| Crystal | Symmetry | System | Functional | Calculated widest band gap in the vicinity of the Fermi level [eV] | Calculated energy separation between the highest filled and lowest empty states [eV] | lab value |
|---|---|---|---|---|---|---|
| SrCuSF | P4/nmm, #129 | P on the S site (P_S), 1/8 substitution | HLE16 | 2.918 | 0.000 | undoped SrCuSF (P4/nmm): band gap = 3.1 eV |
| cadmium diarsenide | I4122, #98 | - | mBEEF | 0.558 | 0.558 | band gap = 1.0 eV (tetragonal) |
| MgCd3SeTe3 | P3m1, #156 | - | hybrid DFT (HSE06) | 1.407 | 1.407 | - |
| Pb4Sn4S7Se | Pm, #6 | - | hybrid DFT (HSE06) | 0.240 | 0.240 | - |